Simulation summary

Q: What does LDA give for RbNaPb2Cl6 [P4/mmm] (at 1.5 GPa)?
A: The CBM effective mass is 0.56 m_e.

Task: estimate the r2SCAN+SOC result for Pt<sub>6</sub>Ge<sub>2</sub>Si [P-6] (remark: doubtful: it includes the strain energy of another functional's geometry).
Answer: formation enthalpy -0.4 eV/atom

Q: What does PBE give for Ni<sub>2</sub>PCl [P4mm]?
A: The electronic density of states near the Fermi level (within about 0.4 eV) is 0.851 states/eV per atom.

Q: What does HSE06 give for Pb<sub>3</sub>Mg<sub>3</sub>S<sub>2</sub>Se<sub>4</sub> [P4mm]?
A: The calculated VBM–CBM gap is 1.6 eV.

Q: What does PW91 give for NiAs<sub>2</sub>O<sub>6</sub> [P-31m]?
A: The magnetic moment per atom is 0.2 μ_B/atom.

Task: estimate the PBE result for TaNbC2 [P-6] (at 7.5 GPa).
Answer: average volume per atom 12 A^3/atom

Q: What does rSCAN give for thortveitite-type In2Ge2O7 [C2/m] (at 6 GPa) (remark: doubtful)?
A: The harmonic average of the effective mass of holes over crystal directions is 1.793 m_e.

Task: estimate the r2SCAN result for Ba<sub>2</sub>BiTaO<sub>6</sub> [I4/m].
Answer: wavenumber of the lowest-lying optical phonon at the Brillouin zone centre (negative if imaginary) -25.98 1/cm

Q: What does PBE give for HfZrNbN3 [Imm2] (+1.6% biaxial strain in the (001) plane)?
A: The average volume per atom is 12 A^3/atom.

Q: What does PBE give for Ti2AgCu [P4mm]?
A: The lattice parameter a is 3.195 Å, the c is 6.202 Å, the mass per unit volume is 7.005 g/cm^3, the avg. NN distance r<sub>NN</sub> is 2.703 Å, the minimum first-shell distance around Ti is 2.646 Å and the maximum first-shell bond length around titanium is 3.306 Å.

Task: estimate the MACE-MPA-0 (machine-learned potential) result for LaBiAl2O6 [Imm2].
Answer: formation enthalpy -2.8 eV/atom

Task: estimate the PBEsol result for Al4SiO8 [C2/m] (at 1.5 GPa).
Answer: CBM effective mass 0.40 m_e

Task: estimate the PET-OMat-S (machine-learned potential) result for Cr<sub>3</sub>CuZn<sub>4</sub> [Im-3m].
Answer: B<sub>0</sub> 93 GPa

Task: estimate the PBEsol result for SnSi4CGe4 [R3m].
Answer: electronic density of states near the Fermi level (within about 0.2 eV) 0.126 states/eV per atom

Q: What does r2SCAN give for Fe<sub>4</sub>Co<sub>3</sub>Ni [I4/mmm]?
A: The formation enthalpy is -0.2 eV/atom.

Q: What does PBEsol give for ordered Sc<sub>0.75</sub>In<sub>0.25</sub>N [I4/mmm] (+1% (001) biaxial strain)?
A: The relative change in the (001) interplanar spacing is -0.661 %.

Task: estimate the PBE result for B2 MnHg.
Answer: average volume per atom 18 A^3/atom
In the lab, it shows a volume of 18.38 Å³/atom (diffraction).

Q: What does r2SCAN give for PdPtSeTe [Pmm2] (lattice parameters set to PdPtSTe values)?
A: The electronic density of states near the Fermi level (within about 0.2 eV) is 0.102 states/eV per atom.

Task: estimate the rev-vdW-DF2 result for Sn<sub>2</sub>Ge<sub>2</sub>SeS<sub>2</sub>Te [Pm] (-1.6% axial strain in the [001] direction).
Answer: CBM effective mass 0.48 m_e

Task: estimate the PBE result for TiGa<sub>3</sub>O<sub>6</sub> [R3] (lattice parameters set to TiIn<sub>3</sub>O<sub>6</sub> values).
Answer: avg. NN distance r<sub>NN</sub> 1.945 Å and average distance from the Ga site to its 6 nearest neighbors 2.185 Å

Task: estimate the PBEsol result for LiAu<sub>6</sub>Cd [P4/mmm].
Answer: lattice parameter a 4.059 Å, c 8.108 Å, mass per unit volume 16.18 g/cm^3, avg. NN distance r<sub>NN</sub> 2.829 Å, minimum first-shell distance around Li 2.816 Å and maximum first-shell bond length around lithium 2.870 Å

Task: estimate the RPBE result for a two-dimensional structure of GeSb<sub>2</sub>S<sub>4</sub> (remark: doubtful).
Answer: conduction band minimum below the vacuum level 4.7 eV

Q: What does PBEsol give for B27 iron monoboride?
A: The formation enthalpy is -0.1 eV/atom.
Experimentally, it has a formation enthalpy of -0.369 eV/atom (298 K).

Q: What does PBE+D3 give for In<sub>2</sub>Al<sub>3</sub>AsSb<sub>4</sub> [Imm2] (lattice parameters set to Ga<sub>2</sub>Al<sub>3</sub>AsSb<sub>4</sub> values)?
A: The harmonic average of the effective mass of holes over crystal directions is 0.144 m_e.

Task: estimate the r2SCAN result for PtHgSeTe [P4/mmm].
Answer: average volume per atom 22 A^3/atom

Q: What does SCAN give for Li<sub>6</sub>SbBi [R-3m] (+1% (0001) biaxial strain, out-of-plane dimension fixed)?
A: The calculated VBM–CBM gap is 0.7 eV.

Task: estimate the PBE result for MgMnAs<sub>2</sub> [R3m].
Answer: mass per unit volume 3.921 g/cm^3, avg. NN distance r<sub>NN</sub> 2.415 Å, lattice parameter a 4.189 Å, c 19.15 Å and average distance from the Mn site to its 4 nearest neighbors 2.414 Å

Task: estimate the PET-OMAD-S (machine-learned potential) result for Ga<sub>8</sub>P<sub>5</sub>N<sub>2</sub>Sb [R3m].
Answer: wavenumber of the lowest-lying optical phonon at the Brillouin zone centre (negative if imaginary) 30.12 1/cm

Task: estimate the HSE06@PBE result for RbBr [Pm-3m].
Answer: calculated VBM–CBM gap 5.7 eV
Experiment gives RbBr (rocksalt, Fm-3m) a band gap of 7.4 eV.

Task: estimate the PBE result for YIn<sub>2</sub>Al<sub>2</sub>N<sub>5</sub> [Cm] (-2% axial strain in the [010] direction).
Answer: harmonic average of the effective mass of holes over crystal directions 1.275 m_e, total energy per atom referenced to zero strain 3.415 meV atom⁻¹ and uniaxial normal stress (compression negative) -3.802 GPa

Task: estimate the PBE result for Mg<sub>2</sub>PbSi [P6<sub>3</sub>/mmc] (remark: doubtful: it includes the strain energy of another functional's geometry).
Answer: formation enthalpy 0.4 eV/atom

Task: estimate the GFN1-xTB (tight binding) result for Si<sub>5</sub>C<sub>3</sub>Ge<sub>2</sub> [Imm2] (+3% axial strain in the [001] direction) (remark: doubtful: it relaxed to a cell whose proportions differ from the given one's by over 8%).
Answer: average volume per atom 15 A^3/atom